- Ta2WGe6 [C222], -3% uniaxial strain along [100]: PBE calculated band gap Eg 0.00 eV
- cubic La2O3 [Ia-3, no. 206], using the Y2O3 cell parameters: HSE06@PBE calculated band gap Eg 5.01 eV [observed: unstrained La2O3 (P-3m1): band gap = 5.4 eV (single crystal, optical absorption edge)]
- orthorhombic SnGe4Si [Imm2, no. 44], -2% (001) biaxial strain: r2SCAN calculated band gap Eg 0.20 eV
- monoclinic ordered Sn0.5Ge0.5S [P21/m, no. 11]: HSE06@PBE calculated band gap Eg 1.25 eV
- trigonal ordered Si0.5Ge0.5 [P-3m1, no. 164]: PBEsol (remark: doubtful: the gap is so narrow that the bands may be crossed or inverted) calculated band gap Eg 0.06 eV [observed: Si0.5Ge0.5 (alloy, amorphous): optical gap = 1.45 eV (film, hydrogenated a-Si,Ge:H, about 50 at.% Ge, glow discharge, Tauc plot)]
- LiMg [P-6m2], +0.75% biaxial strain in the (10-10) plane: PBE calculated band gap Eg 0.00 eV
- PdPtSe2S2, nanosheet: HSE06@PBE calculated band gap Eg 2.17 eV
- orthorhombic TiZnO2Cl2 [Pmm2, no. 25], using the CdTiO2Cl2 cell parameters: MS2 calculated band gap Eg 2.60 eV